When AlP (aluminum phosphide) (P42/mnm, No. 136) (-3% uniaxial strain along [001]) is calculated with evGW@r2SCAN, the computed smallest direct gap is 3.425 eV. In the lab, unstrained AlP (F-43m) shows a smallest direct gap of 3.6 eV (298 K, at zone centre).
When TeBr3 (Cm) (at 2 GPa) is calculated with HSE06+D3, the computed smallest direct gap is 2.948 eV.
We ran HSE06+D3(BJ) on SO3 (sulfur trioxide) (P21/c, No. 14) (+1.5% biaxial strain in the (001) plane) and found that its computed smallest direct gap is 7.784 eV, its energy relative to the unstrained cell is 0.852 meV/atom and its mean in-plane stress, positive in tension is 0.686 GPa.
We ran HSE06 on Li2SnO3 (Cmmm) (+2.4% uniaxial strain along [100]) and found that its computed smallest direct gap is 4.324 eV, its energy relative to the unstrained cell is 4.332 meV/atom and its uniaxial stress, positive in tension is 5.435 GPa.
When AgCsH2I4 (I422, No. 97) is calculated with LDA, the computed smallest direct gap is 0.711 eV.
We ran HSE06 on Bi2Se2Te (Immm) and found that its computed smallest direct gap is 0.888 eV. In the lab, Bi2Se2Te (alloy, R-3m) shows a band gap of 0.25 eV (ARPES at 10-80 K).
We ran LDA on TaZrLaO6 (P-31c, No. 163) (on the lattice of LaTiTaO6) and found that its computed smallest direct gap is 4.239 eV.
We ran B3LYP on Pt2Ti2GeC (R3m, No. 160) and found that its computed smallest direct gap is 1.714 eV.
We ran TASK on AlGa3InAs2Sb3 (Cm, No. 8) and found that its computed smallest direct gap is 0.939 eV.
We ran HSE06 on monoclinic silver carbonate (at 12 GPa) and found that its computed smallest direct gap is 2.781 eV.
When BiSBr (bismuth sulfobromide) (P21/m, No. 11) (+1.6% biaxial strain in the (100) plane) is calculated with GW (G0W0 from PBE), the computed smallest direct gap is 2.643 eV. When BiSBr (Pnma) is measured, the smallest direct gap is 2.03 eV (film, photothermal deflection spectroscopy).
We ran RS-DDH on Zn4InGaO7 (P63/mmc) (+3% uniaxial strain along [1-100]) and found that its computed smallest direct gap is 3.326 eV.
When Te2As2S (R-3m, No. 166) (at 1 GPa) is calculated with ωB97X, the computed smallest direct gap is 5.086 eV.
We ran HSE06 on GeSi7 (Pmm2, No. 25) and found that its computed smallest direct gap is 1.286 eV.
When 3R-MoSSe (-1.5% biaxial strain in the (0001) plane) is calculated with HSE06+D3(BJ), the computed smallest direct gap is 2.246 eV.
We ran MS0 on Rb2Na2HfTe4 (C222) (on the lattice of Cs2Na2HfTe4) and found that its computed smallest direct gap is 2.377 eV.
When AlScN2 (P3m1, No. 156) (-2.4% biaxial strain in the (0001) plane) is calculated with RS-DDH, the computed smallest direct gap is 4.329 eV.
We ran LDA on TlLiCl2 (Cmcm, No. 63) (on the lattice of LiTlBr2) and found that its computed smallest direct gap is 3.604 eV.
When Cd2MgO3 (P-3m1, No. 164) (+1.5% biaxial strain in the (0001) plane) is calculated with M08-HX, the computed smallest direct gap is 5.288 eV.
We ran HSE06 on ZrSiC2 (P63mc, No. 186) (-0.75% biaxial strain in the (0001) plane) and found that its computed smallest direct gap is 1.578 eV, its energy relative to the unstrained cell is 1.676 meV/atom and its mean in-plane stress, positive in tension is -2.631 GPa.
We ran HSE06 on Ti2HfGeO8 (Imm2, No. 44) and found that its computed smallest direct gap is 3.257 eV.
When GaInN2 (P-4m2, No. 115) (at 10 GPa) is calculated with GLLB-SC, the computed smallest direct gap is 1.336 eV. When In0.5Ga0.5N (alloy, wurtzite, P63mc) is measured, the band gap is 1.75 eV (film, 295 K, optical absorption).
We ran r²SCAN on Sc2SSe2 (Immm, No. 71) (at 3 GPa) and found that its computed smallest direct gap is 1.292 eV.
We ran RS-DDH on SbNO (P32, No. 145) and found that its computed smallest direct gap is 2.964 eV.